DFT-HSE06 predicts that Li2SnF6 (space group R3) (remark: doubtful) has a hole mass (harmonic mean over directions) of 5.637 m_e.
PET-OMAD-S (machine-learned potential) predicts that Cu3AsS4 (space group Pmc21, #26) has a shear modulus (Hill average) of 19.17 GPa, a Young's modulus (Hill average) of 52.74 GPa, a highest zone-centre vibration of the computed cell of 347.8 cm⁻¹, an energy relative to the Pmn21 order of 54.30 meV/atom, a Poisson's ratio (Hill average) of 0.376 and a longitudinal speed of sound in a polycrystal of 4.578 km/s. As measured, Cu3AsS4 (phase not stated) has a shear modulus of 47.5 GPa (298 K, ultrasound), a Young's modulus of 132 GPa (298 K) and a longitudinal speed of sound of 5.5 km/s (298 K, ultrasound).
DFT-HSE06 gives Ba2IrO4 (space group I4/mmm) (+2% biaxial strain in the (001) plane) a theoretical band gap of 0.00 eV. Measurements on Ba2IrO4 (I4/mmm) find a band gap of 0.11 eV (film, 295 K, optical absorption edge).
MACE-MPA-0 (machine-learned potential) predicts that MgNiAgIn (space group P-42m, #111) has a formation energy of -0.14 eV per atom.